1. Tl2Te3 (space group Cc), on the r2SCAN+rVV10 structure: r2SCAN with spin-orbit coupling computed electronic band gap 0.34 eV [experimental value: Tl2Te3 (C2/c): band gap 0.7 eV (single crystal, conductivity and Hall effect)]